Formula & Space group & System & experiment & Functional & Remark & Result \\
\hline
RbAgGaF5 & Pmmm & at the lattice parameters of RbKGaF5 & - & DD-RSH-CAM & - & calculated bandgap energy 9.50 eV \\
γ′-Ni3Al & Pm-3m & +2% uniaxial strain along [001] & unstrained Ni3Al (cubic Cu3Au type (L1_2), Pm-3m): ordered moment = 0.075 μB (for Ni, magnetisation) & HSE06 hybrid DFT & - & DOS within ~0.2 eV of EF 0.223 states/eV per atom; spin polarization near the Fermi level 19.15 %; maximum local spin moment 0.535 μB; strain energy per atom 1.674 meV per atom; applied uniaxial stress (σ > 0 for tension) 2.567 GPa \\
Ag2ZnGeSe2Te2 & C2 & - & - & DFT (PBEsol) & - & calculated bandgap energy 0.00 eV \\
NbIr3 & Pm-3m & uniaxially strained by +3% along [110], zero transverse strain & - & HSE06 hybrid DFT & without LO-TO splitting & highest optical phonon frequency at Γ 181 cm-1 \\
Fr2CuCl5 & P4/mmm & - & - & MVS & - & DOS within ~0.2 eV of EF 0.394 states/eV per atom; spin polarization near the Fermi level 60.62 %; maximum local spin moment 0.507 μB \\
SrAgIn2 & R3m & - & - & DFT (PBEsol) & - & average volume per atom 27.7 Å³/atom \\
SbRhF6 & R-3 & - & - & WC & - & formation enthalpy -1.83 eV atom⁻¹ \\
ZnTl2 & I4/mcm & at the lattice parameters of ZnIn2 & - & PET-OMat-S (machine-learned potential) & without LO-TO splitting & highest optical phonon frequency at Γ 171 cm-1 \\
alpha-quartz GeO2 & - & (0001) in-plane biaxial strain of -1.5% & - & DFT (PBEsol) & - & strain energy per atom 1.316 meV per atom; ⟨σ∥⟩ (tension positive) -1.048 GPa \\
Tl3In2Cl2Br3 & Cm & (001) in-plane biaxial strain of +2.4% & - & CHGNet 0.3.0 (machine-learned potential) & without LO-TO splitting & highest optical phonon frequency at Γ 109 cm-1 \\
AgZn2Ga & R3m & sheared by +1.12% between the [1-100] and [11-20] axes & - & HSE06 hybrid DFT & - & DOS within ~0.2 eV of EF 0.267 states/eV per atom; Fermi-surface average of vF 10.29 10⁵ m/s; strain energy per atom 0.149 meV per atom; shearing stress 0.266 GPa \\
Fe2Co & Cmmm & - & - & DFT (PBEsol) & without LO-TO splitting & highest optical phonon frequency at Γ 320 cm-1 \\
cubic Nb3Sn & - & - & - & DFT-LDA & - & DOS within ~0.2 eV of EF 1.452 states/eV per atom \\
Zr8CoNi3 & P422 & - & - & HSE06 hybrid DFT & - & average volume per atom 18.2 Å³/atom \\
Y2In2Se3S3 & P1 & - & - & DFT-LDA & doubtful: it includes the strain energy of another functional's geometry & energy relative to the composition-weighted average of YInSe3 and YInS3 in their R3c forms 4.842 meV per atom \\
SnPtS4 & P-3m1 & uniaxial [1-100] strain of +4.5% & - & rev-vdW-DF2 & - & average volume per atom 20.9 Å³/atom \\
Mg6Rh2Pd & P-3m1 & - & - & r2SCAN meta-GGA & - & formation enthalpy -0.44 eV atom⁻¹ \\
HfRuRhGa & F-43m & +3% biaxial strain in the (001) plane & - & HSE06 hybrid DFT & - & DOS within ~0.2 eV of EF 0.064 states/eV per atom; strain energy per atom 32.76 meV per atom; ⟨σ∥⟩ (tension positive) 11.26 GPa \\
BiSbV2O8 & P2 & - & - & SevenNet-0+D3(BJ) (machine-learned potential) & - & average volume per atom 15.4 Å³/atom \\
HfW2Si2C5 & R3m & - & - & PET-OMat-S (machine-learned potential) & without LO-TO splitting & highest optical phonon frequency at Γ 809 cm-1 \\
In5P3Sb2 & I-4m2 & - & - & r2SCAN meta-GGA & without LO-TO splitting & highest optical phonon frequency at Γ 306 cm-1 \\
NiSi & Pmmn & sheared by +2.25% between the [001] and [010] axes & - & r2SCAN meta-GGA & - & mean distance to the closest neighbouring atom 2.330 angstrom; shortest Ni–X distance (X in the first shell) 2.330 angstrom; first-shell Ni bond distance (max.) 2.674 angstrom \\
Ca2Co3Au & R-3m & (10-10) in-plane biaxial strain of +1% & - & CHGNet 0.3.0 (machine-learned potential) & - & average volume per atom 17.3 Å³/atom \\
YAlO2S & P4mm & - & - & HSE06 hybrid DFT & - & lowest Γ-point phonon frequency excluding acoustic modes (imaginary reported as negative) 207.2 cm-1 \\